First-principles data

NaAlC2N4 (space group Pbcn, no. 60) / B3LYP / volume 11.1 Å³/atom
pyrochlore Pt2Pr2O7 / r2SCAN+rVV10 / volume 13.0 Å³/atom
Fe2Mn2AsSe2 (space group P4/nmm, no. 129) / DFT (r2SCAN) / volume 17.5 Å³/atom
BiBa2O (space group Fd-3m, no. 227) / r2SCAN+rVV10 / volume 30.7 Å³/atom
Y3Ca2N4 (space group R-3m, no. 166) / DFT (r2SCAN) / volume 17.5 Å³/atom
CdHg4Sr3O8 (space group R-3m, no. 166) / DFT (r2SCAN) / volume 19.2 Å³/atom
CsNaY3O2F9 (space group P-6m2, no. 187) / r2SCAN+rVV10 / volume 15.8 Å³/atom
Sn2HgMgP4 (space group I-42m, no. 121) / r2SCAN+rVV10 / volume 24.9 Å³/atom
Au2Cu3K (space group P6/mmm, no. 191) / DFT (r2SCAN) / volume 18.0 Å³/atom
Os8WTaHf2Sc4 (space group P4/mmm, no. 123) / DFT (r2SCAN) / volume 16.2 Å³/atom
Ti3Bi4O12 (space group Aea2, no. 41) / r2SCANh / volume 12.8 Å³/atom [measured: Ti3Bi4O12 (Fmmm): volume 12.97 Å³/atom (diffraction)]
MgPd4Au3 (space group I4/mmm) / DFT (r2SCAN) / volume 16.0 Å³/atom
Y3C12As2 (space group P-3m1, no. 164) / rev-vdW-DF2 / volume 12.9 Å³/atom
SnPbCaTe3 (space group I4mm, no. 107) / r2SCAN+rVV10 / volume 32.8 Å³/atom
GaOs4Si3 (space group P4/mmm, no. 123) / DFT (PBEsol) / volume 12.9 Å³/atom
Li4UO3NF (space group Cm) / DFT (r2SCAN) / volume 10.4 Å³/atom
Ag4Li2Te3 (space group P2_1/c, no. 14) / r2SCAN+D4 / volume 22.2 Å³/atom
Co2K2O5 (space group Cmce, no. 64) / r2SCAN+U+rVV10 / volume 18.3 Å³/atom
Al5Mn6Si6 (space group I4/mmm, no. 139) / r2SCAN+rVV10 / volume 11.8 Å³/atom
SrTa3O6 (space group Immm) / DFT (r2SCAN) / volume 12.5 Å³/atom
MgLiCs3Se2I2 (space group I-4m2, no. 119) / r2SCAN+rVV10 / volume 35.6 Å³/atom
TaS (space group R-3m, no. 166) / DFT (r2SCAN) / volume 19.8 Å³/atom
BiSn2Li5 (space group P4/mmm, no. 123) / r2SCAN+rVV10 / volume 19.4 Å³/atom
Si3As2O9 (space group P-62c) / DFT (r2SCAN) / volume 15.8 Å³/atom
InAuMg2 (space group P4/mmm, no. 123) / DFT (r2SCAN) / volume 20.2 Å³/atom
Ba2Os3Si5 (space group Ibam) / DFT (r2SCAN) / volume 18.7 Å³/atom
MoS2 (space group P6_3/mmc, no. 194) / HSE06+D3 / volume 16.7 Å³/atom [measured: volume 17.73 Å³/atom (diffraction)]
Ge2S3 (space group P6_3/mmc, no. 194) / vdW-DF-cx / volume 19.3 Å³/atom
Hf2OS3 (space group Pnma, no. 62) / r2SCAN+rVV10 / volume 18.7 Å³/atom
NaSbS2 (space group R-3m, no. 166) / DFT (r2SCAN) / volume 22.8 Å³/atom [measured: NaSbS2 (P-1): volume 23.95 Å³/atom (diffraction)]
wurtzite-derived Mg2SbN3 (space group Cmc21) / rev-vdW-DF2 / volume 13.7 Å³/atom
InTe (space group Fm-3m) / DFT (r2SCAN) / volume 30.2 Å³/atom [measured: volume 29.22 Å³/atom (diffraction)]